Simulation summary

| compound | symmetry | case | experiment | functional | remark | result |
|---|---|---|---|---|---|---|
| TiCo2Nb | P4/mmm, tetragonal | - | - | GGA-PBEsol | not the ground state | mass per unit volume 8.030 g/cm³; ⟨d_NN⟩ 2.590 Å; a-axis length 4.235 Å; unit cell dimension c 2.983 Å; average distance from the Nb site to its 8 nearest neighbors 2.590 Å |
| Sr2MgB2Se6 | C2/m, monoclinic | - | - | GGA-PBEsol | - | mass per unit volume 4.411 g/cm³; ⟨d_NN⟩ 2.218 Å; a-axis length 11.54 Å; b lattice parameter 6.667 Å; unit cell dimension c 7.696 Å; lattice parameter β (conventional cell) 117.9 ° |
| SbAlP2 | R3m, rhombohedral | - | - | GGA-PBEsol | - | mass per unit volume 3.451 g/cm³; ⟨d_NN⟩ 2.420 Å; a-axis length 3.842 Å; unit cell dimension c 23.79 Å; average distance from the Sb site to its 4 nearest neighbors 2.827 Å |
| InGa3As3P | Amm2, orthorhombic | - | - | GGA-PBEsol | - | mass per unit volume 5.153 g/cm³; ⟨d_NN⟩ 2.453 Å; a-axis length 4.040 Å; b lattice parameter 8.085 Å; unit cell dimension c 11.44 Å; average distance from the P site to its 4 nearest neighbors 2.435 Å |
| Au2In3 | C2/m, monoclinic | - | - | GGA-PBEsol | - | mass per unit volume 10.71 g/cm³; ⟨d_NN⟩ 2.795 Å; a-axis length 6.516 Å; b lattice parameter 3.721 Å; unit cell dimension c 9.694 Å; lattice parameter β (conventional cell) 103.0 ° |
| TiMoC | P3m1 | - | - | GGA-PBE | - | mass per unit volume 6.825 g/cm³; ⟨d_NN⟩ 2.119 Å; a-axis length 3.014 Å; unit cell dimension c 4.820 Å; average distance from the Ti site to its 3 nearest neighbors 2.116 Å |
| Ga3SbAs2 | P3m1, trigonal | - | - | GGA-PBE | - | mass per unit volume 5.144 g/cm³; ⟨d_NN⟩ 2.520 Å; a-axis length 4.183 Å; unit cell dimension c 10.24 Å; average distance from the Sb site to its 4 nearest neighbors 2.632 Å |
| GePN3 | Amm2, orthorhombic | - | - | GGA-PBE | - | mass per unit volume 3.995 g/cm³; ⟨d_NN⟩ 1.696 Å; a-axis length 2.850 Å; b lattice parameter 5.258 Å; unit cell dimension c 8.078 Å; average distance from the Ge site to its 5 nearest neighbors 1.927 Å |
| K2ZnO2 | Immm | - | K2ZnO2 (Ibam): density 3.45 g/cm³ (single crystal, X-ray density) | GGA-PBEsol | - | mass per unit volume 3.347 g/cm³; ⟨d_NN⟩ 2.261 Å; a-axis length 3.098 Å; b lattice parameter 5.254 Å; unit cell dimension c 10.70 Å; average distance from the Zn site to its 4 nearest neighbors 2.052 Å |
| CaCd2As2 | P-3m1 | - | density 5.74 g/cm³ (CaAl2Si2 type, X-ray density, X-ray diffraction), a = 4.391, c = 7.184 Å | GGA-PBEsol | - | mass per unit volume 5.845 g/cm³; ⟨d_NN⟩ 2.762 Å; a-axis length 4.379 Å; unit cell dimension c 7.095 Å; average distance from the Ca site to its 6 nearest neighbors 3.027 Å |
| MnVO3 | R3c, rhombohedral | - | - | GGA-PBEsol | - | mass per unit volume 5.750 g/cm³; ⟨d_NN⟩ 1.906 Å; a-axis length 4.641 Å; unit cell dimension c 14.29 Å; average distance from the Mn site to its 6 nearest neighbors 1.942 Å |
| elpasolite Cs2NaBiF6 | Fm-3m, cubic | - | a = 9.19 Å (diffraction) | GGA-PBEsol | - | mass per unit volume 5.313 g/cm³; ⟨d_NN⟩ 2.460 Å; a-axis length 9.145 Å; average distance from the Na site to its 6 nearest neighbors 2.313 Å |
| Zr2CN | P4/mmm, tetragonal | ordered, space group P4/mmm, 22% unlike pairs | - | GGA-PBE | - | mass per unit volume 6.870 g/cm³; ⟨d_NN⟩ 2.297 Å; a-axis length 3.289 Å; unit cell dimension c 13.98 Å |
| Li2In3Sn2Pb | Pmmm, orthorhombic | - | - | GGA-PBE | - | mass per unit volume 6.682 g/cm³; ⟨d_NN⟩ 3.227 Å; a-axis length 4.518 Å; b lattice parameter 4.705 Å; unit cell dimension c 9.387 Å; average distance from the Li site to its 12 nearest neighbors 3.281 Å |
| InLiO | P4/mmm | - | - | GGA-PBEsol | - | mass per unit volume 5.767 g/cm³; ⟨d_NN⟩ 2.149 Å; a-axis length 2.983 Å; unit cell dimension c 4.459 Å; average distance from the Li site to its 2 nearest neighbors 2.109 Å |
| HfGe2SiO8 | C2, monoclinic | - | - | GGA-PBE | - | mass per unit volume 3.690 g/cm³; ⟨d_NN⟩ 1.720 Å; a-axis length 7.572 Å; b lattice parameter 7.536 Å; unit cell dimension c 7.569 Å; lattice parameter β (conventional cell) 90.39 ° |
| Ta5NbC6 | P-6, hexagonal | - | - | GGA-PBE | - | mass per unit volume 12.09 g/cm³; ⟨d_NN⟩ 2.171 Å; a-axis length 5.302 Å; unit cell dimension c 6.036 Å; average distance from the C site to its 5 nearest neighbors 2.196 Å |
| rutile MoO2 | - | - | a = 4.847, c = 2.814 Å (diffraction); MoO2 (rutile-type): density 6.47 g/cm³ | GGA-PBE | - | mass per unit volume 6.088 g/cm³; ⟨d_NN⟩ 2.013 Å; a-axis length 4.670 Å; unit cell dimension c 3.200 Å; average distance from the Mo site to its 6 nearest neighbors 2.041 Å |
| MoHfSiN | R3m | - | - | GGA-PBEsol | - | mass per unit volume 9.585 g/cm³; ⟨d_NN⟩ 2.266 Å; a-axis length 3.168 Å; unit cell dimension c 18.93 Å; average distance from the Mo site to its 3 nearest neighbors 2.132 Å |
| rock salt LiCl | Fm-3m, cubic | (001) biaxial strain, ε = -1% | unstrained LiCl (Fm-3m): density 2.05 g/cm³ (initial density of shock specimen) | r²SCAN | - | mass per unit volume 2.168 g/cm³ |
| CdI2-type CoBr2 | - | - | density 4.909 g/cm³ (hexagonal, 298 K), a = 3.7, c = 6.13 Å (CdI2 type (C6)) | rev-vdW-DF2 | - | mass per unit volume 5.105 g/cm³; ⟨d_NN⟩ 2.565 Å; a-axis length 3.680 Å; unit cell dimension c 6.066 Å; average distance from the Co site to its 6 nearest neighbors 2.565 Å |
| Sb2Se5 | Fdd2, orthorhombic | - | - | GGA-PBEsol | - | mass per unit volume 5.083 g/cm³; ⟨d_NN⟩ 2.464 Å; a-axis length 10.30 Å; b lattice parameter 23.21 Å; unit cell dimension c 6.980 Å; average distance from the Sb site to its 4 nearest neighbors 2.779 Å |
| SrPbTiSnO6 | P4_2/mmc, tetragonal | - | - | GGA-PBE | - | mass per unit volume 7.026 g/cm³; ⟨d_NN⟩ 2.160 Å; a-axis length 5.701 Å; unit cell dimension c 8.108 Å |
| In2NP | P-3m1, trigonal | - | - | rev-vdW-DF2 | - | mass per unit volume 6.708 g/cm³; ⟨d_NN⟩ 2.506 Å; a-axis length 3.430 Å; unit cell dimension c 6.672 Å; average distance from the In site to its 3 nearest neighbors 2.414 Å |